Computed values

## Ba2PbO4 (I4/mmm), on the lattice of Ba2SnO4
DFT-HSE06 results
calculated band-gap energy: 2.4 eV
experiment: unstrained Ba2PbO4 (I4/mmm): band gap = 1.45 eV (powder, diffuse reflectance)

## NiTe2 (nickel ditelluride) (Pa-3)
DFT-PBE results
remark: doubtful: it includes the strain energy of another functional's geometry
ΔHf: -0.2 eV per atom
experiment: NiTe2 (P-3m1): formation enthalpy = -21 kcal/mol, or -0.304 eV/atom (298 K)

## Cd2AsBr (P3m1), (0001) plane strained biaxially by -0.5%
DFT-PBEsol results
out-of-plane strain ε⊥ for the (0001) orientation: 0.424 %

## In2B2P3As (Pmm2), (100) plane strained biaxially by -0.75%
DFT-PBEsol results
first-shell In bond distance (max.): 2.548 Å
out-of-plane strain ε⊥ for the (100) orientation: 0.592 %

## Ca6N2PAs (P4/mmm)
DFT-PBEsol results
direction-averaged hole mass mh (harmonic mean): 0.208 mₑ

## ordered Sc0.75In0.25N (Cmmm), [001] axis strained uniaxially by -2%
DFT-PBE results
lattice constant a: 6.426 Å
cell length b: 9.223 Å
c: 3.166 Å
ρ_calc: 5.412 g/cc
avg. NN distance rNN: 2.242 Å
shortest In–neighbor distance in the first coordination shell: 2.292 Å

## Bi2S3 (Pnma), +2% uniaxial strain along [010], other dimensions held
PBE+D3(BJ) results
E(ε) − E(0): 2.373 meV atom⁻¹
uniaxial stress (+ tensile, − compressive): 1.728 GPa

## In3As2P (P3m1)
DFT-PBEsol results
remark: doubtful
elastic stiffness coefficient c44: 23.63 GPa
isotropic Poisson ratio (VRH): 0.312
hardness (Vickers, empirical estimate): 3.822 GPa
polycrystalline longitudinal sound velocity: 4.172 km s⁻¹
transverse sound velocity vt of the polycrystalline aggregate: 2.180 km s⁻¹
ΘD (elastic): 241.1 K

## Sr2Ni2Sn (C2/c)
DFT-PBE results
lattice constant a: 10.02 Å
cell length b: 5.992 Å
c: 8.103 Å
lattice angle β of the conventional cell: 102.5 deg

## ordered Ge0.5Si0.5O2 (Cmmm)
r²SCAN+rVV10 results
remark: doubtful: it includes the strain energy of another functional's geometry
ΔHf: -2.4 eV per atom

## La2Zr2O7 (Cmc21)
SevenNet-l3i5 (machine-learned potential) results
ΔHf: -3.4 eV per atom
experiment: La2Zr2O7 (Fd-3m): formation enthalpy = -4102 kJ/mol (powder, 298 K, high-temperature oxide melt drop solution calorimetry)

## NiCu3 (R-3m)
DFT-PBEsol results
total magnetic moment per atom: 0.0 μB per atom

## Ba2ZrTiO6 (P4/mmm), (110) plane strained biaxially by +1.5%
PBE0 results
calculated smallest valence-to-conduction band gap at the same k-point: 4.346 eV

## V2Mn5SbO12 (C2/m)
DFT-r2SCAN results
maximum spin magnetic moment on a single atom: 4.400 μ_B

## ordered Cd0.5Zn0.5Te (Pmc2_1)
PET-MAD-S 1.6 (machine-learned potential) results
lowest zone-center optical phonon frequency (negative if imaginary): 29.72 cm^-1

## Ti2N2O (Cmc2_1)
DFT-r2SCAN results
Hill-averaged shear modulus GH: 31.01 GPa
E_VRH: 83.98 GPa
isotropic Poisson ratio (VRH): 0.354
polycrystalline longitudinal sound velocity: 6.954 km s⁻¹
transverse sound velocity vt of the polycrystalline aggregate: 3.306 km s⁻¹